[DFT-r2SCAN] Ba3 Hf1 Mn2 O9 (P3m1, No. 156): magnetization M = 0.00 μB per atom
[DFT-HSE06] CaIrO3-type Ga₂O₃ (Cmcm, No. 63): calculated direct gap E_g,dir = 3.309 eV [experimental value: Ga2O3 (β, C2/m): smallest direct gap 4.9 eV (ARPES)]
[DFT-PBEsol] NbS (P-6m2): E_f = -1.10 eV per atom
[DFT-PBEsol] Ag2 Co1 I4 (P-42m, No. 111), parallel spins: magnetization M = 0.43 μB per atom
[DFT (LDA)] Co1 Pd2 Re1 (I4/mmm, No. 139): average volume per atom = 13.0 Å³ per atom
[DFT-HSE06] wurtzite InAs (P63mc), +2% uniaxial strain along [0001]: calculated VBM–CBM gap = 0.33 eV [experimental value: InAs (wurtzite, P63mc): band gap 0.48 eV (nanostructure, 10 K, polarized photocurrent spectroscopy)]
[DFT-HSE06] Ni2 Sc3 Zn1 (P4/mmm, No. 123) (remark: doubtful: it includes the strain energy of another functional's geometry): E_f = -0.47 eV per atom
[AM05] Ca1 Ni1 O2 (P4/mmm, No. 123), at p = 4 GPa: density of states N(E) averaged over approximately E_F ± 0.2 eV = 0.660 states/eV per atom, mean carrier speed at the Fermi energy = 2.478 10⁵ m/s, spin polarization near the Fermi level = -54.13 %, highest spin magnetic moment among all atomic sites = 0.392 Bohr magnetons
[DFT (LDA)] 1T-NbSe₂ (P-3m1, No. 164), -2.4% uniaxial strain parallel to [11-20]: average volume per atom = 20.1 Å³ per atom [experimental value: unstrained NbSe2 (P-6m2): volume 21.56 Å³/atom (diffraction)]
[OFR2] Sr2RuAlSe6 (Fm-3m): magnetization M = 0.21 μB per atom
[HSE06+D3] C4H4O2 (P21), +3% biaxial strain in the (001) plane, other dimensions held: calculated direct gap E_g,dir = 5.133 eV, energy difference ΔE with respect to the unstrained lattice = 0.490 meV per atom, mean biaxial stress (tension positive) = 0.594 GPa
[r2SCANh] Ag2 Hg1 S1 Se3 Si1 (Cm, No. 8): calculated direct gap E_g,dir = 1.143 eV, median optical transition energy E_med = 5.121 eV